Calculated properties

At the LAK level, MoTiCN [No. 160] shows a calculated band-gap energy of 0.00 eV.

Experiment gives SnO2 (Pbcn) a band gap of 3.74 eV (film, optical transmission). According to HSE06, alpha-PbO2-type SnO2 [Pbcn] (-2.4% uniaxial strain along [001]) has a calculated band-gap energy of 3.29 eV.

At the PBEsol level, PtMoTiSi₃ [No. 38] (+1.2% uniaxial strain along [001]) shows a largest Pt–ligand distance in the first coordination shell of 2.364 Å and an average transverse strain of -0.354 %.

According to HSE06, Mn₂VTiS₈ [No. 2] (remark: doubtful: it includes the strain energy of another functional's geometry) has an energy difference ΔE with respect to the P1̄ arrangement having 67% dissimilar-atom pairs of 0.152 meV atom⁻¹.

At the RS-DDH level, Ca₂Cs₄Cl₄IBr₃ [No. 38] shows a calculated direct gap Eg,dir of 6.869 eV.

According to PET-OMat-S (machine-learned potential), FeSc₂C₂ [No. 12] has a compression modulus of 130 GPa.

According to HSE06, Ti2In3 [P4/m] has a mean atomic volume of 19.7 Å³ per atom.

At the PET-OMAD-S (machine-learned potential) level, Sc₅SiTe₄ [No. 87] (remark: without LO-TO splitting) shows a highest Γ-point phonon frequency of 368 1/cm.

At the PBEsol+DMFT level, copper(II) aluminate spinel (+1% uniaxial strain along [001]) shows a maximum dynamically screened moment of a d shell in the paramagnetic state of 0.946 Bohr magnetons and a maximum equal-time d-shell moment of 0.975 Bohr magnetons.

According to r2SCAN, Fe₃MnHf₄ [No. 123] has a unit-cell parameter a of 3.125 Å, a unit cell dimension c of 12.56 Å, a mass per unit volume of 12.68 g cm⁻³, an average nearest-neighbor distance ⟨dNN⟩ of 2.701 Å, a shortest bond length from Hf to its first coordination sphere of 2.689 Å and a largest Hf–ligand distance in the first coordination shell of 2.730 Å.

According to r2SCAN, VW₂S₅Te [No. 156] (on the lattice of W2ZrS5Te) has a magnetization M of 0.12 μB per atom.

At the TM level, Co₆Rh [No. 12] (remark: doubtful: it includes the strain energy of another functional's geometry) shows a heat of formation of 0.05 eV/atom.